Within r2SCAN+U, Ta3CeO9 (C2/m, No. 12) is found to have a volume of 12.0 Å³/atom. When it is measured, the volume is 12.00 Å³/atom (diffraction).
La2Cu5Zn12 (R-3m) was studied in DFT (r2SCAN), where its volume equals 15.6 Å³/atom.
V4W4Cr (I4/mmm) was studied in DFT (r2SCAN), where its volume equals 14.2 Å³/atom.
Within DFT (r2SCAN), Mn3ZnGa2 (P4/mmm) is found to have a volume of 14.1 Å³/atom.
LuSI (Pmmn, No. 59) was studied in r2SCAN+rVV10, where its volume equals 32.1 Å³/atom.
ZnCu5 (Amm2, No. 38) was studied in DFT (r2SCAN), where its volume equals 11.8 Å³/atom.
TiTa2W5 (I4/mmm) was studied in DFT (r2SCAN), where its volume equals 16.3 Å³/atom.
Within DFT (r2SCAN), In7Pt2Ce (I4/mmm, No. 139) is found to have a volume of 23.4 Å³/atom.
Within DFT (r2SCAN), Ga2Au2Cu5 (P-1, No. 2) is found to have a volume of 14.1 Å³/atom.
Zn3LiNaO4 (Cm, No. 8) was studied in DFT (r2SCAN), where its volume equals 11.4 Å³/atom.
C14H8N4S6 (P-1, No. 2) was studied in r2SCAN+rVV10, where its volume equals 13.0 Å³/atom.
AgRh2Ba6 (P-31m, No. 162) was studied in DFT (r2SCAN), where its volume equals 44.8 Å³/atom.